Task: estimate the EAM (force field) result for PdCo<sub>2</sub> (P6<sub>3</sub>/mmc).
Answer: cell volume per atom 12.7 Å^3/atom

Q: What does PBE+D3 give for ordered In<sub>0.75</sub>Ga<sub>0.25</sub>Se (P3m1) (+1% uniaxial strain along [0001], other dimensions held)?
A: The calculated direct band gap is 0.387 eV.

Q: What does DFT-PBEsol give for KYCo2O6 (P4/mmm)?
A: The density of states N(E) averaged over approximately E<sub>F</sub> ± 0.2 eV is 0.675 states/eV per atom, the DOS spin polarization near E<sub>F</sub> is -44.52 % and the maximum local spin moment is 1.363 μ_B.

Q: What does DFT-PBE give for InAlPSb (Pmm2)?
A: The v<sub>t</sub> (polycrystal) is 2.574 km s⁻¹ and the Debye temperature (elastic) is 281.0 K.

Task: estimate the rigid-ion Morse (force field) result for TiSiO<sub>4</sub> (F-43m) (at 5 GPa).
Answer: lowest zone-center optical phonon frequency (negative if imaginary) -101.2 cm⁻¹

Task: estimate the PBE+U result for KCrOF<sub>3</sub> (Pbam).
Answer: total magnetic moment per atom 0.00 μB per atom

Q: What does PBE+D3(BJ) give for ice VIII (H<sub>2</sub>O) (I4<sub>1</sub>/amd)?
A: The cell volume per atom is 6.3 Å^3/atom.
In the lab, it shows a volume of 6.20 Å³/atom (diffraction).

Task: estimate the PET-MAD-S 1.6 (machine-learned potential) result for PtSi (P2<sub>1</sub>3) (remark: doubtful: the cell is unstable against strain in DFT).
Answer: elastic constant C<sub>11</sub> -131.0 GPa, elastic constant C<sub>12</sub> 319.4 GPa and elastic constant C<sub>44</sub> -37.04 GPa

Q: What does DFT (LDA) give for PbHgSeTe (R3m)?
A: The formation enthalpy is -0.31 eV atom⁻¹.

Q: What does DFT-PBE give for Pb<sub>2</sub>ZrSnO<sub>6</sub> (P4mm)?
A: The cell volume per atom is 14.6 Å^3/atom.

Q: What does PBE+D4 give for KLiSe (P4/nmm) (-0.8% uniaxial strain along [100]) (remark: without LO-TO splitting)?
A: The highest Γ-point phonon frequency is 372 cm⁻¹.

Q: What does DFT-PBEsol give for CoAs<sub>2</sub> (P2<sub>1</sub>/c) (+3% shear strain between [010] and [001])?
A: The strain energy is 5.271 meV per atom and the τ<sub>shear</sub> is 3.739 GPa.

Q: What does LDA (VWN) give for ZrSc5N6 (C2/m) (on the lattice of ZrTi5N6) (remark: doubtful)?
A: The density of states N(E) averaged over approximately E<sub>F</sub> ± 0.4 eV is 0.110 states/eV per atom.

Task: estimate the GFN1-xTB (tight binding) result for In2Ga2AlP5 (R3m).
Answer: elastic constant C<sub>44</sub> 28.68 GPa, isotropic Poisson ratio (VRH) 0.300, hardness (Vickers, empirical estimate) 4.894 GPa, aggregate compressional wave velocity V<sub>P</sub> 5.401 km s⁻¹, v<sub>t</sub> (polycrystal) 2.886 km s⁻¹ and Debye temperature (elastic) 335.0 K

Q: What does DFT-PBE give for MnB<sub>2</sub> (P6/mmm) (remark: not the ground state)?
A: The density of states N(E) averaged over approximately E<sub>F</sub> ± 0.2 eV is 0.316 states/eV per atom, the average Fermi velocity is 4.815 10⁵ m/s, the DOS spin polarization near E<sub>F</sub> is 1.19 % and the maximum local spin moment is 1.721 μ_B.
As measured, MnB2 (P6/mmm) has an ordered moment of 2.6 μB (for Mn, 77 K).

Task: estimate the MACE-MPA-0 (machine-learned potential) result for TaTi<sub>2</sub>N<sub>3</sub> (P-6m2).
Answer: formation enthalpy -1.34 eV atom⁻¹

Task: estimate the DFT-PBEsol result for TiSi (Cmmm) (at 5 GPa).
Answer: maximum first-shell bond length around silicon 2.757 angstrom and relative change in volume ΔV/V<sub>0</sub> -3.220 %

Task: estimate the PET-OMAD-S (machine-learned potential) result for TaWMoP<sub>3</sub> (P3m1).
Answer: cell volume per atom 14.6 Å^3/atom

Q: What does PBE+D3(BJ) give for ZnO (F-43m)?
A: The cell volume per atom is 12.0 Å^3/atom.
When ZnO (P63mc) is measured, the volume is 11.90 Å³/atom (293 K, diffraction).

Task: estimate the PET-OMat-S (machine-learned potential) result for PbSi2C3 (P3m1).
Answer: cell volume per atom 13.0 Å^3/atom

Task: estimate the DFT-PBE result for CuCo<sub>7</sub> (P4/mmm) (-1.5% biaxial strain in the (001) plane).
Answer: ε<sub>zz</sub> (z normal to the (001) plane) 1.841 %

Task: estimate the PET-OMat-S (machine-learned potential) result for Hf<sub>3</sub>Ge<sub>3</sub>N<sub>8</sub> (R3).
Answer: elastic constant C<sub>44</sub> 42.86 GPa, isotropic Poisson ratio (VRH) 0.415, aggregate compressional wave velocity V<sub>P</sub> 4.938 km s⁻¹, v<sub>t</sub> (polycrystal) 1.877 km s⁻¹ and Debye temperature (elastic) 265.3 K

Q: What does DFT-r2SCAN give for HfSiO<sub>4</sub> (P-4m2)?
A: The calculated E<sub>gap</sub> is 3.17 eV.
Experimentally, HfSiO4 (amorphous) has a band gap of 6.0 eV.

Task: estimate the DFT (LDA) result for rock-salt SnSe (-0.75% uniaxial strain along [001]).
Answer: lowest zone-center optical phonon frequency (negative if imaginary) 54.94 cm⁻¹